Computed values

When Cu2InGaSe4 (I-42m, #121) is calculated with HSEsol, the computed smallest direct gap is 0.866 eV.

We ran LDA on CaAg2Se4 (I41/a, #88) (remark: doubtful: the average over energy may be far from the value at the Fermi level itself, and can even change the other way) and found that its density of states within about 0.4 eV of the Fermi level is 0.318 states/eV per atom.

We ran PBEsol on Ga2Al3P4As (Imm2) (+1.2% biaxial strain in the (010) plane) and found that its lowest optical phonon at the zone centre (negative if imaginary) is 74.52 cm⁻¹, its mean electronic relative permittivity is 9.533 and its long-wavelength refractive index (mean over directions) is 3.087.

When BaCu2BP (I4mm) is calculated with PBEsol, the lowest optical phonon at the zone centre (negative if imaginary) is 93.04 cm⁻¹, the resistivity from phonons at 300 K (in the basal plane) is 30.36 μΩ cm, the resistivity from phonons at 300 K (along c) is 83.86 μΩ cm, the electron-phonon coupling constant λ is 0.538 and the electrons' mean free path at 300 K is 4.138 nm.

We ran LDA on AgCd2InS4 (I-42m, #121) and found that its elastic constant C13 is 59.30 GPa, its elastic constant C33 is 79.41 GPa, its elastic constant C44 is 25.34 GPa, its Poisson's ratio (Hill average) is 0.378, its longitudinal speed of sound in a polycrystal is 4.225 km/s and its transverse speed of sound in a polycrystal is 1.869 km/s.

We ran HSE06 on CaIrB (P-6m2, #187) (remark: doubtful: it includes the strain energy of another functional's geometry) and found that its formation energy is -0.54 eV per atom.

When PbSi4O9 (C2, #5) is calculated with PBEsol, the formation energy is -2.58 eV per atom.

We ran AM05 on ScHf2Cu3 (P4/mmm, #123) and found that its volume is 16.4 Å³ per atom.

When SrCu2O2 (I41/amd, #141) (+1.5% biaxial strain parallel to (001)) is calculated with PET-OMAD-S (machine-learned potential), the energy relative to the unstrained cell is 1.630 meV/atom and the mean in-plane stress, positive in tension is 1.209 GPa.

We ran r2SCAN on Y2Ir2Cu (Immm) (-4.5% uniaxial strain along [010]) and found that its lattice constant a is 4.297 Å, its lattice constant b is 5.420 Å, its lattice constant c is 8.292 Å, its density is 10.76 g/cm³, its mean distance to the nearest neighbour is 2.668 Å and its shortest distance from Y to its first shell of neighbours is 2.853 Å.

As measured, Sr2SiO4 (P21/c) has a refractive index of 1.756 (at 589 nm, greatest principal value, immersion). We ran r²SCAN+D3(BJ)-ATM on distrontium silicate (Fddd, #70) and found that its mean electronic relative permittivity is 2.914 and its long-wavelength refractive index (mean over directions) is 1.707.

We ran HSEsol on NbNiCo4 (F-43m, #216) (constrained to the NbIrCo4 lattice) and found that its density of states within about 0.2 eV of the Fermi level is 0.544 states/eV per atom, its spin polarisation near the Fermi level is -57.35 % and its largest spin moment on one atom is 2.109 μB.